Simulation summary

* ordered Hg₀.₃₇₅Zn₀.₆₂₅S₀.₆₂₅Se₀.₃₇₅ (space group P3m1), ε_biax = +2.4% in the (0001) plane: r2SCAN+rVV10 volume 23.3 Å³ per atom
* Ca₂LaTaO₆ (space group R3̄), +1.6% (0001) biaxial strain, out-of-plane dimension fixed: r2SCAN mean distance to the nearest neighbour 2.127 Å, shortest distance from Ca to its first shell of neighbours 2.368 Å, longest distance from Ca to its first shell of neighbours 2.517 Å
* RuPSe (space group P2₁/c): r2SCAN volume 16.4 Å³ per atom
* TiTaGe (space group I4/mmm): rev-vdW-DF2 formation energy -0.42 eV per atom
* BeMg₂ZnS₄ (space group P4̄2m): r2SCAN formation energy -1.34 eV per atom
* TiReSSe3 (space group P3m1): r2SCAN+rVV10+SOC density of states within about 0.2 eV of the Fermi level 0.474 states/eV per atom, largest spin moment on one atom 0.867 μB, largest orbital moment on one atom, in size 0.228 μB
* A15 vanadium-gallium: r2SCAN lowest optical phonon at the zone centre (negative if imaginary) 98.96 cm⁻¹
* LaPdP (space group I4₁md): PBEsol elastic constant C33 202.8 GPa, elastic constant C44 39.56 GPa, Poisson's ratio (Hill average) 0.331, longitudinal speed of sound in a polycrystal 4.851 km/s, transverse speed of sound in a polycrystal 2.438 km/s, elastic Debye temperature 297.2 K
* delta′-niobium nitride, ε_[11̄00] = +0.75%, uniaxial: HSE06 volume 10.5 Å³ per atom [measured: unstrained NbN (P63/mmc): volume 10.55 Å³/atom (diffraction)]
* Lu3O4Br (space group P4/mmm): DD-r2SCANH computed band gap 3.39 eV
* BaSbAsO₆ (space group P312): PBEsol lowest optical phonon at the zone centre (negative if imaginary) 94.00 cm⁻¹, mean electronic relative permittivity 3.583, long-wavelength refractive index (mean over directions) 1.893, birefringence (extraordinary less ordinary index) -0.151
* ZrAg2Au (space group I4/mmm): optB88-vdW density of states within about 0.2 eV of the Fermi level 0.608 states/eV per atom, mean Fermi velocity 4.133 10⁵ m/s
* stannite copper zinc germanium selenide, ε_biax = +1% in the (001) plane: PBEsol (remark: without LO-TO splitting) highest zone-center phonon frequency 256 cm⁻¹
* Sr₂NiGe (space group R3m): SevenNet-0 (machine-learned potential) elastic constant C44 2.42 GPa, Poisson's ratio (Hill average) 0.295
* Mg₃Se₂Te (space group Imm2): r2SCAN density 3.470 g/cm³, mean distance to the nearest neighbour 2.610 Å, lattice constant a 4.329 Å, lattice constant b 12.99 Å, lattice constant c 6.100 Å, mean distance from the Mg site to its 4 nearest neighbours 2.652 Å
* molybdenum diphosphide (MoP₂) (space group Cmc2₁), ε_biax = -1% in the (100) plane: r2SCAN+rVV10 volume 14.5 Å³ per atom
* PtIr₂Cu₃ (space group P6̄m2): MACE-MPA-0 (machine-learned potential) elastic constant C44 54.93 GPa, Poisson's ratio (Hill average) 0.340, longitudinal speed of sound in a polycrystal 4.517 km/s, transverse speed of sound in a polycrystal 2.225 km/s, elastic Debye temperature 312.1 K
* D022 VNi₃, ε_biax = +1.5% in the (001) plane: AM05 density of states within about 0.2 eV of the Fermi level 0.644 states/eV per atom, mean Fermi velocity 2.742 10⁵ m/s, energy relative to the unstrained cell 5.569 meV/atom, mean in-plane stress, positive in tension 4.995 GPa
* silicon ditelluride (SiTe₂) (space group Ibam), ε_biax = +0.75% in the (001) plane: vdW-DF-cx (remark: without LO-TO splitting) highest zone-center phonon frequency 394 cm⁻¹
* InHOS (space group P21/m): r2SCAN density 4.324 g/cm³, mean distance to the nearest neighbour 1.603 Å, lattice constant a 6.015 Å, lattice constant b 3.671 Å, lattice constant c 6.086 Å, β of the conventional cell 110.5 °
* Ag2ZnPbSe4 (space group I-4): PET-OMAD-S (machine-learned potential) volume 26.4 Å³ per atom
* CsRbCaBrI3 (space group Imm2): r2SCAN (remark: without LO-TO splitting) highest zone-center phonon frequency 214 cm⁻¹
* NaAg₃TiS₄ (space group P4̄3m): PBEsol hole mass (harmonic mean over directions) 0.661 m_e, shear modulus (Hill average) 13.29 GPa, Young's modulus (Hill average) 35.98 GPa, elastic constant C11 70.11 GPa, elastic constant C12 26.25 GPa
* SrBi₂S₆ (space group P3̄1m): r2SCAN computed smallest direct gap 0.381 eV